When Pt2CuGa [No. 123] (in the unit cell of Pt2CuAl) is calculated with r²SCAN, the average nearest-neighbor distance ⟨d_NN⟩ is 2.644 angstrom and the ⟨d⟩ from the Ga site to its 12 NNs is 2.697 angstrom.
We ran MS2 on Ag2Sc2SSe3 [C2] (remark: doubtful: it includes the strain energy of another functional's geometry) and found that its enthalpy of formation is -1.02 eV/atom.
We ran SCAN on B6N5Sb [No. 25] and found that its mean density of states in a window of roughly ±0.4 eV centred on E_F is 0.103 states/eV per atom.
We ran GGA-PBEsol on TiIrRhPt [No. 47] (-1.5% uniaxial strain parallel to [100]) and found that its V/N is 14.1 Å3/atom.
When MgNb2B6 [P6/mmm] is calculated with r²SCAN+rVV10, the computed band gap is 0.00 eV.
We ran GGA-PBEsol on CoNiCuAl3 [No. 156] (+0.8% isotropic strain within the (11-20) plane) and found that its EPC constant λ is 0.211 and its electron mean free path at 300 K is 17.02 nm.
When SrIrAs [No. 194] is calculated with r²SCAN, the enthalpy of formation is -0.81 eV/atom.
When O3-LiMoO2 (pressure: 2 GPa) is calculated with GGA-PBEsol, the mean density of states in a window of roughly ±0.2 eV centred on E_F is 0.238 states/eV per atom and the mean carrier speed at the Fermi energy is 6.654 10⁵ m/s.
We ran DFT-LDA on CdHgZnSe3 [No. 8] (remark: doubtful: it includes the strain energy of another functional's geometry) and found that its E_mix (ref. Hg2ZnSe3 and Cd2ZnSe3, both P3m1) is 1.379 meV/atom.
When ordered Mg1.5Cd0.5Cu [No. 123] is calculated with optB88-vdW, the V/N is 17.3 Å3/atom.
When LiHfRhGe [No. 216] is calculated with GGA-PBEsol (remark: without LO-TO splitting), the highest optical phonon frequency at Γ is 411 cm⁻¹.
When Sb4Se4TeS [P2/m] (-0.5% biaxial strain in the (001) plane) is calculated with rVV10, the E_strain is 0.357 meV/atom and the average in-plane stress (tensile positive) is -0.399 GPa.
We ran r²SCAN on Sr2CaSnTe2Se2 [P2/m] (+3.6% shear strain between [001] and [010]) (remark: without LO-TO splitting) and found that its highest optical phonon frequency at Γ is 215 cm⁻¹.
We ran GGA-PBEsol on spinel zinc gallate (-1.5% uniaxial strain parallel to [111]) and found that its lowest Γ-point phonon frequency excluding acoustic modes (imaginary reported as negative) is 125.5 cm⁻¹, its one-third of the trace of the high-frequency dielectric tensor is 4.232, its static refractive index n(0) averaged over directions is 2.057 and its optical birefringence (extraordinary minus ordinary) is -0.014. As measured, unstrained ZnGa2O4 (Fd-3m) has an electronic permittivity of 3.78 (single crystal, infrared ellipsometry). As measured, unstrained ZnGa2O4 (spinel, Fd-3m) has a refractive index of 1.948 (single crystal, at 600 nm, ellipsometry).
When Cu2GaBTe4 [No. 82] is calculated with r²SCAN, the lattice constant a is 5.844 angstrom, the lattice parameter c is 11.44 angstrom, the density ρ is 6.102 g/cm3, the average nearest-neighbor distance ⟨d_NN⟩ is 2.415 angstrom, the shortest center-to-vertex distance in the Ga coordination polyhedron is 2.631 angstrom and the longest Ga–neighbour distance in the first coordination sphere is 2.631 angstrom.
We ran r²SCAN on Au3Zn2 [No. 71] (in the unit cell of Au3Cu2) and found that its lowest Γ-point phonon frequency excluding acoustic modes (imaginary reported as negative) is 58.40 cm⁻¹.
When TiCoGe2Si2 [R3m] is calculated with PBEsol+DMFT, the highest long-lived on-site d-electron moment in the paramagnetic (PM) phase is 0.102 μ_B, the maximum equal-time d-shell moment is 1.638 μ_B and the ratio of the quasiparticle effective mass to the band mass is 1.140.
When ZnHfSiO5 [No. 15] is calculated with r²SCAN+D3(BJ)-ATM, the effective mass of electrons is 0.50 mₑ.
When Pb3CdSnS5 [No. 160] (+0.5% uniaxial strain parallel to [0001]) is calculated with HSE, the lowest Γ-point phonon frequency excluding acoustic modes (imaginary reported as negative) is 23.56 cm⁻¹.
We ran PBEsol+DMFT on Ti6CdCu2 [Fmmm] and found that its highest long-lived on-site d-electron moment in the paramagnetic (PM) phase is 0.137 μ_B, its maximum equal-time d-shell moment is 1.692 μ_B and its ratio of the quasiparticle effective mass to the band mass is 1.187.
When Sr2Li2HfSe5 [C2/m] (-0.5% biaxial strain in the (001) plane) is calculated with HSE, the longest Sr–neighbour distance in the first coordination sphere is 3.328 angstrom and the out-of-plane strain normal to (001) is 0.408 %.
When Y2Cu2Ga [No. 65] is calculated with HSE, the lowest Γ-point phonon frequency excluding acoustic modes (imaginary reported as negative) is 82.14 cm⁻¹.
We ran HISS on LaTaNbIr2 [No. 22] and found that its computed band gap is 0.00 eV.
When MoTaN [No. 129] is calculated with r²SCAN+rVV10+SOC, the mean density of states in a window of roughly ±0.2 eV centred on E_F is 0.464 states/eV per atom.